Calculated properties

Compound  Symmetry  Case  Method  Remark  Result  experiment
Ni3Pt3Fe2  Cmmm  +3% [010] uniaxial strain, lateral dimensions fixed  EAM (force field)  -  energy difference ΔE with respect to the unstrained lattice 7.910 meV/atom; axial stress under uniaxial loading (tensile positive) 6.852 GPa  -
Os4Cu3CaO12  Im-3  -  DFT-PBE  -  magnetization M 0.17 μ_B/atom  -
ScMgKN2  P-4m2  at p = 3 GPa  mBJ  -  calculated direct band gap 4.190 eV  -
HfSi7C4Ge4  P3m1  -  rev-vdW-DF2  -  V/N 15.1 Å^3/atom  -
PtCs2H3F3  Fmm2  -  PET-MAD-S 1.6 (machine-learned potential)  -  bulk modulus B 18 GPa  -
ordered PbHf0.5Ti0.5O3  P4/mmm  -  DFT-PBE  -  calculated bandgap 1.71 eV  -
MnRh  Pm-3m  -  r2SCAN+rVV10  -  V/N 13.7 Å^3/atom  volume 14.10 Å³/atom (diffraction)
SnMn3  P6_3/mmc  under biaxial strain of -0.5% in the (0001) plane  DFT-PBEsol  -  relative change in the (0001) interplanar spacing 0.282 %  -
Hf3SiO8  P2/m  at p = 10 GPa  DFT-r2SCAN  -  CBM effective mass 0.65 m_e  -
ordered Ge0.2Si0.8  R3m  +2% [0001] uniaxial strain, lateral dimensions fixed  GFN1-xTB (tight binding)  -  calculated direct band gap 1.008 eV  -
quartz (silicon(IV) oxide)  P3_221  ε_[0001] = -2.4%, uniaxial  non-SCC DFTB (tight binding)  -  energy difference ΔE with respect to the unstrained lattice 1.570 meV/atom; axial stress under uniaxial loading (tensile positive) -1.720 GPa  -
AlCa3  Fm-3m  -  DFT-PBEsol  -  lowest Γ-point phonon frequency excluding acoustic modes (imaginary reported as negative) 126.0 cm-1  -
NiCuAl  Pmmm  -  EAM (force field)  without LO-TO splitting  top zone-centre optical mode 340 cm-1  -
Ti2SnO6  C222  -  DFT-PBEsol  -  V/N 21.0 Å^3/atom  -
LuYLa2O6  Pm  under biaxial strain of -0.8% in the (100) plane  DFT-PBE  doubtful  harmonic mean of the directional hole effective masses 6.474 m_e  -
4H-carborundum  P6_3mc  under biaxial strain of +0.75% in the (0001) plane  HSE06@PBE  -  calculated bandgap 3.20 eV  unstrained SiC (4H, P63mc): band gap 3.26 eV (indirect)
MnCdSeTe  Cm  ε_[100] = +1.5%, uniaxial  SevenNet-l3i5 (machine-learned potential)  -  energy difference ΔE with respect to the unstrained lattice 0.701 meV/atom; axial stress under uniaxial loading (tensile positive) 0.491 GPa  -
ordered In0.5Ga1.5O3  Cm  ε_[001] = -3%, uniaxial  PET-OMat-S (machine-learned potential)  -  energy difference ΔE with respect to the unstrained lattice 3.327 meV/atom; axial stress under uniaxial loading (tensile positive) -3.042 GPa  -
Ge2Sc2Te5  P-3m1  -  RPBE  -  harmonic mean of the directional hole effective masses 0.734 m_e  -
rock-salt yttrium monobismuthide  -  -  DFT-r2SCAN  -  V/N 31.6 Å^3/atom  -
Cr5AgO8  Pmna  -  DFT-r2SCAN  -  magnetization M 1.07 μ_B/atom  -
Heusler SnCo2Ti  -  at p = 1.5 GPa  DFT-PBE  doubtful: the average over energy may be far from the value at the Fermi level itself, and can even change the other way  spin polarisation in the vicinity of the Fermi level 74.89 %  -
rutile vanadium(IV) oxide  -  -  RPBE  -  V/N 10.3 Å^3/atom  volume 9.77 Å³/atom (diffraction)
Ti3MoCo2  Fmm2  +2% uniaxial strain along [100]  EAM (force field)  -  V/N 15.3 Å^3/atom  -
ordered In0.75Al0.25P  P3m1  -  RPBE  -  V/N 25.9 Å^3/atom  -
ZnGe2O3  -  sheet  DFT (LDA)  -  calculated bandgap 2.05 eV  -
InAuO3  C2/c  under biaxial strain of -1% in the (010) plane  PET-MAD-S 1.6 (machine-learned potential)  -  V/N 13.2 Å^3/atom  -
AlIn2AsSb2  P3m1  under biaxial strain of +2% in the (0001) plane  PET-OMat-S (machine-learned potential)  without LO-TO splitting  top zone-centre optical mode 295 cm-1  -
Sn2Mo  P6_222  -  MACE-MPA-0 (machine-learned potential)  -  V/N 19.6 Å^3/atom  -
ilmenite-type calcium metastannate  -  at p = 6 GPa  HSE06@PBE  -  calculated bandgap 4.97 eV  CaSnO3 (R-3) at ambient pressure: band gap 4.4 eV (powder, optical absorption)
ordered PbS0.25Se0.5Te0.25  Pm  -  rev-vdW-DF2  -  calculated direct band gap 0.297 eV  -
α-cristobalite GeO2  P41212  -  PET-OMat-S+D3(BJ) (machine-learned potential)  -  V/N 14.6 Å^3/atom  GeO2 (P42/mnm): volume 9.26 Å³/atom (diffraction)